Calculated properties

| compound | symmetry | system | functional | remark | result | measured |
|---|---|---|---|---|---|---|
| Au3InO6 | P-1 | - | hybrid DFT (HSE06) | - | calculated E_gap 2.48 eV | - |
| RbNaGeF6 | P312 | - | DFT-PBEsol | without LO-TO splitting | highest Γ-point phonon frequency 578 cm⁻¹ | - |
| layered perovskite O4Sr2Ti | - | +1.5% biaxial strain in the (001) plane, other dimensions held | mBJ | doubtful | conduction-band effective mass 0.85 mₑ | - |
| CGe5Si10 | P3m1 | +2% biaxial strain in the (0001) plane, other dimensions held | hybrid DFT (HSE06) | - | calculated E_gap 0.00 eV | - |
| Fe3B2 | P4/mbm | at 3 GPa | PBEsol+DMFT | - | calculated E_gap 0.00 eV | - |
| TiNiGe | P-62m | at 20 GPa | DFT (r2SCAN) | - | ΔV/V -9.043 % | - |
| AgSnSr2 | P21/m | - | hybrid DFT (HSE06) | - | calculated E_gap 0.00 eV | - |
| Al4HfIr5 | P4/mmm | +2.25% uniaxial strain along [001], other dimensions held | DFT-PBEsol | - | density of electronic states g(E) within roughly 0.2 eV on either side of the Fermi level 0.218 states/eV per atom; strain energy 7.876 meV atom⁻¹; uniaxial stress (+ tensile, − compressive) 7.962 GPa | - |
| Bi2UY | P4/mmm | - | PET-OMat-S (machine-learned potential) | - | second-order elastic constant C44 11.68 GPa; Hill-averaged Poisson ratio 0.310 | - |
| Br2HfO | R3m | at 0.5 GPa | HSE06+D3 | - | calculated E_gap 3.47 eV | - |
| InSbS4 | P-1 | - | BEEF-vdW | - | density of electronic states g(E) within roughly 0.4 eV on either side of the Fermi level 0.290 states/eV per atom | - |
| KBa2O6I | R-3 | +1.6% uniaxial strain along [11-20], other dimensions held | HSE12s | - | calculated E_g^dir 5.444 eV | - |
| Ag4AuCuSn4 | Pm | -1% biaxial strain in the (001) plane | DFT-PBEsol | - | mean atomic volume 20.6 Å3/atom | - |
| In6O12W | R-3 | +1.5% biaxial strain in the (11-20) plane | hybrid DFT (HSE06) | - | mean atomic volume 12.5 Å3/atom | unstrained In6O12W (R-3): volume 12.19 Å³/atom (diffraction) |
| CuGa2Te4 | I-42m | started as Fmm2 | PET-OMAD-S (machine-learned potential) | - | bulk modulus B 35 GPa | - |
| AlCrNi2 | P42/mmc | - | DFT (r2SCAN) | - | mean atomic volume 12.1 Å3/atom | - |
| Ba3PSb | Pmmn | - | DFT (r2SCAN) | - | mean atomic volume 40.2 Å3/atom | - |
| cubic CaO3Si perovskite | Pm-3m | - | DFT (r2SCAN) | - | mean atomic volume 9.1 Å3/atom | CaO3Si (P-1): volume 13.23 Å³/atom (diffraction) |
| Li3NpS4 | Pmmm | - | mTASK | - | density of electronic states g(E) within roughly 0.4 eV on either side of the Fermi level 0.510 states/eV per atom; spin polarization around the Fermi energy 70.94 %; maximum atom-resolved spin moment 3.002 μB | - |
| Ag4SO5 | I4/m | - | PET-OMAD-S (machine-learned potential) | - | shear modulus (VRH average) 48.10 GPa; VRH Young's modulus 128.2 GPa; second-order elastic constant C11 190.0 GPa; second-order elastic constant C12 70.81 GPa; second-order elastic constant C13 111.1 GPa; second-order elastic constant C33 189.8 GPa | - |
| S | P-1 | at 1 GPa | HSE06+D3(BJ) | - | calculated E_gap 3.07 eV | S (Fddd) at ambient pressure: band gap 2.65 eV (298 K) |
| C32H34N2O2S2 | P-1 | at 4.5 GPa | r2SCAN+D3(BJ) | without LO-TO splitting | highest Γ-point phonon frequency 3284 cm⁻¹ | - |
| C16H4Cl4N4 | P-1 | - | r2SCAN+D3(BJ) | doubtful | conduction-band effective mass 4.15 mₑ | - |
| F2FeS6 | P-1 | spins alternating (010) planes | r2SCAN+rVV10 | - | magnetic moment per atom 0.00 Bohr magnetons per atom | - |
| RbCoBiCl6 | P312 | spins ferromagnetic | DFT (LDA) | doubtful: it includes the strain energy of another functional's geometry | formation energy -1.18 eV/atom | - |
| TiHf2TaSi4 | Pmmm | - | DFT-PBEsol | - | lowest zone-center optical phonon frequency (negative if imaginary) 48.46 cm⁻¹ | - |
| Al3La2Pd4Si | P-4m2 | on the lattice of La2Pd4Ga3Si | DFT-PBEsol | - | bulk modulus B 114 GPa | - |
| In3SSe2 | P3m1 | - | HSE06+D3 | - | lattice parameter along the a axis 3.976 Å; lattice parameter c 25.43 Å; calculated density 5.100 g/cm³; nearest-neighbor distance averaged over all atoms 2.599 Å; shortest In–X distance (X in the first shell) 2.541 Å; largest In–ligand distance in the first coordination shell 2.792 Å | - |
| Hg3S4Se2Zn3 | P3m1 | - | PET-OMat-S+D3(BJ) (machine-learned potential) | - | mean atomic volume 23.6 Å3/atom | - |
| Hg2S4Se3Zn5 | R3m | - | DFT (r2SCAN) | doubtful: the gap is so narrow that the bands may be inverted | conduction-band effective mass 0.10 mₑ | - |
| KLiZnS2 | I-4m2 | - | PBEsol0 | - | calculated E_gap 4.34 eV | - |
| fluorite CaF2 | - | - | GLLB-SC | - | hole effective mass m_h* harmonically averaged over directions 0.674 mₑ | - |